Simulation summary

Compound & Symmetry & Case & Functional & Result & experimental value \\
\hline
HfZrTi₂N₄ & P4/mmm & - & PET-OMat-S (machine-learned potential) & G_VRH 137.9 GPa; Young's modulus E in the Hill approximation 351.1 GPa; C11 433.7 GPa; C12 204.7 GPa; C13 131.2 GPa; C33 518.9 GPa & - \\
TaRhAl₂ & P4/mmm & - & MACE-MPA-0 (machine-learned potential) & G_VRH 59.93 GPa; Young's modulus E in the Hill approximation 162.2 GPa; C11 248.1 GPa; C12 159.1 GPa; C13 166.9 GPa; C33 191.3 GPa & - \\
rock-salt AgBr & Fm-3m & at 4 GPa & PET-OMAD-S (machine-learned potential) & G_VRH 9.87 GPa; Young's modulus E in the Hill approximation 28.36 GPa; C11 115.3 GPa; C12 53.49 GPa; C44 3.43 GPa; VRH Poisson's ratio 0.436 & AgBr (Fm-3m) at ambient pressure: shear modulus = 8.7 GPa (treated as isotropic solid), Young's modulus = 24.7 GPa, C12 = 33 GPa (single crystal, 293 K, ultrasonic); AgBr (NaCl type, Fm-3m) at ambient pressure: C44 = 7.24 GPa (single crystal, 300 K), Poisson's ratio = 0.397 (polycrystal, Voigt average from single-crystal elastic constants); AgBr (rock salt, Fm-3m) at ambient pressure: C11 = 56.2 GPa (single crystal) \\
cubic BaSnO₃ & Pm-3m & at a pressure of 10 GPa & PET-OMAD-S (machine-learned potential) & G_VRH 111.1 GPa; Young's modulus E in the Hill approximation 279.4 GPa; C11 357.1 GPa; C12 109.2 GPa; C44 103.3 GPa; VRH Poisson's ratio 0.257 & BaSnO3 (Pm-3m) at ambient pressure: shear modulus = 99.9 GPa (polycrystal, 95% dense, ultrasonic pulse-echo), Poisson's ratio = 0.221 (polycrystal, 95% dense, ultrasonic pulse-echo); BaSnO3 (cubic, Pm-3m) at ambient pressure: Young's modulus = 244 GPa (ceramic) \\